Simulation summary

crystal, space group, system, experiment, method, V/N [Å³/atom]
ordered NiGe0.5Si0.5, Pmm2, -, -, PW91, 13
Al2InSb3, P3m1, -, -, DFT-PBEsol, 31
CoFeSiZn, F-43m, at 6 GPa, -, BLYP, 12
H3O9P3Sc2, P6_3/m, +2.4% biaxial strain in the (0001) plane, "unstrained H3O9P3Sc2 (P63/m): volume = 13.52 Å³/atom (293 K, diffraction)", SevenNet-0 (machine-learned potential), 15
AlC3Nb4, P6_3/mmc, +0.75% uniaxial strain along [1-100], -, PET-OMat-S (machine-learned potential), 13
wurtzite Si0.5Ge0.5, P6_3mc, -, -, DFT-r2SCAN, 21
MoN3TaW, R3, +1.5% biaxial strain in the (0001) plane, -, DFT-r2SCAN, 11
W5Mo2, I4/mmm, +2.4% biaxial strain in the (001) plane, -, EAM (force field), 16
Ba2InSbSe5, Cmc2_1, +3% biaxial strain in the (001) plane, "unstrained Ba2InSbSe5 (Cmc21): volume = 29.56 Å³/atom (153 K, diffraction)", CHGNet 0.3.0 (machine-learned potential), 32
Ag2O4PbSi, P-3m1, at 4 GPa, -, DFT (LDA), 13
Sc2InGaO6, R3, +1.5% biaxial strain in the (0001) plane, -, PW91, 12
PtSiW, Amm2, -, -, DFT-PBE, 15
Ga4PAs3, R3m, +0.5% biaxial strain in the (0001) plane, -, DFT-PBE, 23
ordered Al0.5Ga0.5, P4/mmm, at 6 GPa, -, DFT-PBE, 16
KBa4Sb3O, I4/mcm, -1.5% biaxial strain in the (010) plane, -, DFT-PBE, 36
CdI2-type Se2Sn, -, -, volume = 25.64 Å³/atom (diffraction), r²SCAN+rVV10, 26
Mg7Ta, Fm-3m, +1% uniaxial strain along [001], -, MACE-MPA-0 (machine-learned potential), 21
CuInSe2, P-4m2, at 1.5 GPa, "CuInSe2 (I-42d) at ambient pressure: volume = 24.30 Å³/atom (293 K, diffraction)", DFT-PBEsol, 24
TaNb5N6, Pmm2, -1% biaxial strain in the (100) plane, -, DFT-PBEsol, 10
InGaNSb, P3m1, -, -, DFT-PBE, 23
GeN8Si4Zr, Pm, +1% uniaxial strain along [001], -, PET-OMat-S+D3(BJ) (machine-learned potential), 12
Si3As3N, P63/m, +1.5% biaxial strain in the (0001) plane, -, DFT-r2SCAN, 21
AlB5P6, Amm2, at 1.5 GPa, -, PBE+D3(BJ), 16
OTeTi, P3m1, -, -, PBE+rVV10L, 19